DFT results

In the lab, BaAg2S2 (P-3m1) shows a volume of 23.97 Å³/atom (diffraction).
Q: What does DFT (r2SCAN) give for BaAg2S2 (No. 62)?
A: The volume is 23.5 Å³/atom.

Q: What does r²SCAN+U give for Ca2CoFeO6 (No. 2)?
A: The volume is 10.6 Å³/atom.

Task: estimate the DFT (r2SCAN) result for Mg3Ag4Al (No. 166).
Answer: volume 17.4 Å³/atom

Experimentally, CsCuCl3 (P6122) has a volume of 26.94 Å³/atom (diffraction).
Task: estimate the r²SCAN+rVV10 result for CsCuCl3 (No. 12).
Answer: volume 26.1 Å³/atom

Task: estimate the r²SCAN+U+rVV10 result for RbK2TiBr6 (No. 1).
Answer: volume 35.8 Å³/atom

Task: estimate the DFT (r2SCAN) result for Ca2Rh5GaSi2 (No. 127).
Answer: volume 15.8 Å³/atom

Q: What does DFT (r2SCAN) give for ordered BaMg2.5Zn1.5 (No. 72)?
A: The volume is 27.6 Å³/atom.

Q: What does DFT (r2SCAN) give for CrRh4CuAl2 (No. 123)?
A: The volume is 13.2 Å³/atom.

Task: estimate the r²SCAN+rVV10 result for Na3Sn2Cl7 (No. 36).
Answer: volume 25.7 Å³/atom

Task: estimate the DFT (r2SCAN) result for Cu6Zn8Ga (No. 148).
Answer: volume 14.2 Å³/atom

Task: estimate the DFT (r2SCAN) result for HfWMn2 (No. 123).
Answer: volume 14.3 Å³/atom

Task: estimate the r²SCAN+rVV10 result for K3AcSc2Te6 (No. 12).
Answer: volume 35.0 Å³/atom